compound, symmetry, case, experiment, theory, mean atomic volume [Å³/atom]
Mg16Ag40Sn8F, Cm, no spin, -, r2SCAN, 18.4
hexagonal SiP, "P6₃/mmc, no. 194", -, "SiP (Cmc21): volume 20.64 Å³/atom (293 K, diffraction)", r2SCAN+rVV10, 20.6
NdMn2, Ama2, -, -, r2SCAN, 21.4
orthorhombic SnGaInO₅, "Pnma, no. 62", -, -, HSE06, 12.9
cubic Cu₃IrY₄, "Im3̄m, no. 229", -, -, r2SCAN, 20.4
orthorhombic Bi₂ZnCa₂, "Cmc2₁, no. 36", -, -, r2SCAN+rVV10, 29.1
monoclinic Al₃Fe₄, "C2/m, no. 12", -, -, r2SCAN, 12.5
monoclinic FeCu₁₆Sr₇O₂₄, "C2, no. 5", -, -, r2SCAN+U, 13.0
rhombohedral SnSb₂Te₄, "R3̄m, no. 166", spin-unpolarized, SnSb2Te4 (R-3m): volume 31.94 Å³/atom (diffraction), r2SCAN+rVV10, 32.5
tetragonal CuBiOSe, "P4/nmm, no. 129", -, -, r2SCAN, 17.3
orthorhombic LaGe, "Cmcm, no. 63", -, volume 26.46 Å³/atom (diffraction), r2SCAN+rVV10, 26.6
orthorhombic TiHf₂N, "Immm, no. 71", -, -, PBEsol, 15.9
rhombohedral HgP, "R3̄m, no. 166", -, -, rev-vdW-DF2, 23.7
orthorhombic V₁₆OSe₁₅, "Fmm2, no. 42", -, -, r2SCAN, 17.9
Pd2Cd, Pnma, -, -, r2SCAN, 16.2
tetragonal Hf₃CaN₄, "I4/mmm, no. 139", -, -, r2SCAN+rVV10, 11.9
tetragonal V₅Se₂, "I4/mmm, no. 139", -, -, r2SCAN+rVV10, 15.7
orthorhombic Ga₈Cu₃Mg₃, "Immm, no. 71", -, -, r2SCAN, 16.3
AgSbSe2, Pnma, -, -, r2SCAN+rVV10, 26.5
Al4SnO7, Pmn21, -, -, r2SCAN, 13.5
orthorhombic VCu₂KSe₄, "Ama2, no. 40", -, "volume 24.37 Å³/atom (293 K, diffraction)", r2SCAN+rVV10, 24.0
orthorhombic PbSc₃S, "Cmcm, no. 63", -, -, r2SCAN, 21.7
orthorhombic SnCaBa, "Pnma, no. 62", -, -, HSE06, 38.3
ZrTa2B4, Immm, -, -, r2SCAN, 10.8